We ran PW91 on GaInS6Sc2 [P-3m1, #164] and found that its hole mass (harmonic mean over directions) is 0.164 m_e.
We ran WC on MgZn5O6 [P-3m1] and found that its volume is 9.6 Å³ per atom.
We ran SCAN on Ga3PSb2 [P3m1] and found that its density of states within about 0.2 eV of the Fermi level is 0.046 states/eV per atom.
When S2Se3Sn6Te [Cm, #8] is calculated with DFT (PBE), the volume is 30.0 Å³ per atom.
When GeO4Sn [Cmmm, #65] (uniaxial strain ∥ [100]: +4.5%) is calculated with rigid-ion Morse (force field) (remark: without LO-TO splitting), the top optical phonon is 893 cm⁻¹.
When dhcp aluminium [P63/mmc, #194] (under 1.5 GPa) is calculated with rSCAN, the density of states within about 0.2 eV of the Fermi level is 0.365 states/eV per atom and the mean Fermi velocity is 13.57 10⁵ m/s.
We ran hybrid DFT (HSE06) on a sheet of Hf2Zr2Se3S5 (+3% biaxial strain in its plane) and found that its electron affinity is 4.89 eV.
When Ta3VO10 [Pm] (at 20 GPa) is calculated with optB88-vdW+U, the hole mass (harmonic mean over directions) is 2.143 m_e.
When Mn2Pd3Ni3 [P-4m2] is calculated with DFT (r2SCAN), the net moment is 1.36 μB per atom.
We ran DFT (PBE) on Ba2HfO6Pb [P4/mmm, #123] (under biaxial strain of +3% in the (001) plane, other dimensions fixed) and found that its energy relative to the unstrained cell is 25.18 meV/atom and its mean in-plane stress, positive in tension is 7.905 GPa.
In experiments on GaN (P63mc), the electron mass is 0.22 m_e (300 K, experimental literature value). When gallium mononitride [P63/mmc, #194] is calculated with DFT-LDA, the mean electron mass is 0.20 electron masses.
We ran DFT (PBE) on LaOs2Si2 [I4/mmm, #139] and found that its volume is 18.0 Å³ per atom.